We ran PBE+U on hexagonal Mn3SrBa2O9 [No. 194] and found that its ΔE_f is -2.47 eV atom⁻¹.
When NaCl-type rubidium chloride is calculated with GGA-PBE, the V/N is 37.6 Å³/atom. Experiment gives it a volume of 35.63 Å³/atom (diffraction).
When SnSeTe [P3m1] (on the lattice of PtSeTe) is calculated with PBE+D3(BJ), the mean density of states in a window of roughly ±0.2 eV centred on E_F is 0.371 states/eV per atom.
When monoclinic Zr5C2N3 [No. 12] (+1.5% uniaxial strain parallel to [100]) is calculated with GGA-PBEsol, the mean density of states in a window of roughly ±0.2 eV centred on E_F is 0.278 states/eV per atom, the elastic strain energy is 3.546 meV atom⁻¹ and the σ (uniaxial, tension positive) is 6.254 GPa.
When rhombohedral Ga3In4N7 [No. 160] is calculated with PET-OMat-S (machine-learned potential), the V/N is 14.2 Å³/atom.
We ran r²SCAN on tetragonal Al2RhIr [No. 123] (biaxially strained by +1% in the (001) plane) and found that its lowest zone-center optical phonon frequency (negative if imaginary) is 124.8 cm⁻¹.
We ran HSE06@PBE on 2H-tin(IV) sulfide (biaxially strained by -1.2% in the (0001) plane) and found that its calculated E_gap is 2.12 eV. When unstrained SnS2 (hexagonal, P-3m1) is measured, the band gap is 2.3 eV.
When tetragonal Nb2Se5 [No. 139] (pressurized to 6 GPa) is calculated with GFN1-xTB (tight binding), the mean density of states in a window of roughly ±0.2 eV centred on E_F is 0.899 states/eV per atom.
When tetragonal TaNbC2 [No. 123] is calculated with PET-OMAD-S (machine-learned potential), the lowest zone-center optical phonon frequency (negative if imaginary) is 132.1 cm⁻¹.
When cubic tungsten [No. 225] is calculated with DFT-LDA, the mean density of states in a window of roughly ±0.2 eV centred on E_F is 1.214 states/eV per atom and the mean Fermi speed is 4.921 10⁵ m/s.
We ran GGA-PBEsol on hexagonal CuC6 [No. 191] and found that its mass density is 3.703 g cm⁻³, its mean distance to the closest neighbouring atom is 1.558 Å, its a-axis length is 4.330 Å, its c-axis lattice parameter is 3.746 Å and its mean bond length between the Cu site and its 12 nearest neighbours is 2.371 Å.
When cubic Zn3Ni2Ge [No. 227] is calculated with GGA-PBE, the ΔE_f is -0.23 eV atom⁻¹.
When hexagonal ReMo2TiTe8 [No. 187] (pressurized to 3 GPa) is calculated with rev-vdW-DF2, the a-axis length is 3.558 Å, the c-axis lattice parameter is 26.66 Å, the mass density is 8.221 g cm⁻³, the mean distance to the closest neighbouring atom is 2.724 Å, the shortest Mo nearest-neighbour distance is 2.727 Å and the maximum distance from Mo to its first-shell neighbors is 2.737 Å.
When FeSi [F-43m] is calculated with r²SCAN (remark: doubtful), the energy per atom referenced to the P213 structure is 1164 meV atom⁻¹.
When trigonal Sc2Ge2Te5 [No. 164] is calculated with rev-vdW-DF2, the V/N is 28.5 Å³/atom.
We ran GGA-PBEsol on Nb [Im-3m] (at 10 GPa) and found that its mean density of states in a window of roughly ±0.2 eV centred on E_F is 1.412 states/eV per atom, its mean Fermi speed is 5.968 10⁵ m/s and its T_m is 3047 K. When Nb (bcc, Im-3m) at ambient pressure is measured, the melting point is 2468 °C (polycrystal, reactor grade, unalloyed).
We ran CHGNet 0.3.0+D3(BJ) (machine-learned potential) on trigonal WSSe [No. 164] (-0.75% uniaxial strain parallel to [11-20]) and found that its V/N is 18.7 Å³/atom.
We ran PET-OMAD-S (machine-learned potential) on orthorhombic W3N8 [No. 65] (remark: without LO-TO splitting) and found that its top zone-centre optical mode is 887 cm⁻¹.
We ran PBE+U on Eu4Ta2O9 [P-3m1] and found that its a-axis length is 5.823 Å and its c-axis lattice parameter is 8.014 Å.
We ran PBE+U on orthorhombic WGdC4 [No. 55] and found that its V/N is 11.0 Å³/atom.
We ran vdW-DF-C09 on trigonal TaWSTe3 [No. 156] (pressurized to 4 GPa) and found that its mean density of states in a window of roughly ±0.2 eV centred on E_F is 0.816 states/eV per atom.
We ran DFT-LDA on a sheet of MoWS2Te2 and found that its ionization potential is 5.37 eV.
When tetragonal GaMn2CrN [No. 131] is calculated with DFT-LDA, the ΔE_f is -0.46 eV atom⁻¹.
We ran DFT-LDA on hexagonal Na3Bi [P63/mmc] and found that its V/N is 28.8 Å³/atom.